Computed values

Calculations on Cu₃NiReTi₃ in P4mm with r2SCAN yield a volume of 13.4 A^3/atom.

With PBEsol, we obtain for α-PbO2-type GeO₂ a volume of 9.2 A^3/atom. Experimentally, GeO2 (P42/mnm) has a volume of 9.22 Å³/atom (diffraction).

Calculations on Mo₃HfCl₁₀ in C2/m with r2SCAN+rVV10 yield a volume of 28.0 A^3/atom.

Calculations on TaMoTe2S2 in R-3m with optB86b-vdW yield a volume of 22.0 A^3/atom.

Calculations on Cs₂Rb₂Ge₄Ta₂O₁₅ in C2 with r2SCAN yield a volume of 17.4 A^3/atom.

Calculations on GeSi₂O₆ in C2 with r2SCAN yield a volume of 12.9 A^3/atom.

With r2SCAN, we obtain for FeNi₂S₃ in Imm2 a volume of 16.6 A^3/atom.

Calculations on MoTi₂N₄ in Cmmm with r2SCAN yield a volume of 10.6 A^3/atom.

With HSE06, we obtain for La3Sb5O12 in I-43m a volume of 17.5 A^3/atom.

Calculations on cubic KSbF₆ with r2SCAN yield a volume of 16.4 A^3/atom.

With r2SCAN, we obtain for Lu17HfZr7Al15C32 in Cm a volume of 13.2 A^3/atom.

With r2SCAN, we obtain for CdMgTeS in I4/mmm a volume of 30.1 A^3/atom.

With r2SCAN+rVV10, we obtain for Si₃O₅S in C2/m a volume of 19.5 A^3/atom.

With r2SCAN+rVV10, we obtain for Li3AlP2 in Cmce a volume of 16.2 A^3/atom.

With r2SCAN+rVV10, we obtain for MgBiSbO₆ in P321 a volume of 11.7 A^3/atom.

With r2SCAN+U, we obtain for CsTlS₂O₈ in P3̄ (no spin) a volume of 16.4 A^3/atom.

With r2SCAN, we obtain for BaRu2Al9 in P6/mmm a volume of 19.3 A^3/atom.

Calculations on Ba2SiS3F2 in Pnma with r2SCAN+rVV10 yield a volume of 22.1 A^3/atom.

Calculations on Au₁₂Pt₄₆V₅ in C2/m with LDA yield a volume of 14.9 A^3/atom.

Calculations on TaGaBa₂O₆ in Fm3̄m with r2SCAN yield a volume of 13.1 A^3/atom.

With r2SCAN, we obtain for Gd4Ti3O12 in P21/c a volume of 12.2 A^3/atom.

With r2SCAN+rVV10, we obtain for ZnSeCl in P3̄m1 a volume of 26.4 A^3/atom.

With r2SCAN, we obtain for W₃In₂Li₂TeO₁₆ in P2 a volume of 11.6 A^3/atom.

Calculations on Cr₂AgAs₂S₄ in R3̄m with r2SCAN yield a volume of 19.6 A^3/atom.